Calculated properties

- W3Co (space group Pm-3n): LDA (remark: doubtful) V/N 14.1 Å³ per atom
- cubic monocalcium silicate perovskite: LDA V/N 8.8 Å³ per atom; vs experiment: CaSiO3 (P-1): volume 13.23 Å³/atom (diffraction)
- tetragonal lanthanum orthoniobate, +3% uniaxial strain along [001], other dimensions held: r2SCAN (remark: without LO-TO splitting) top zone-centre optical mode 803 cm⁻¹; vs experiment: unstrained LaNbO4 (monoclinic fergusonite, C2/c): highest zone-centre phonon 803.4 cm⁻¹ (powder, 300 K, Raman spectroscopy)
- magnesium lead sulfide Mg2Pb3S5 (space group R-3m), -2% uniaxial strain along [1-100]: PBEsol0 theoretical lowest direct band-gap energy E_dir 1.829 eV, E_strain 2.104 meV/atom, σ (uniaxial, tension positive) -1.512 GPa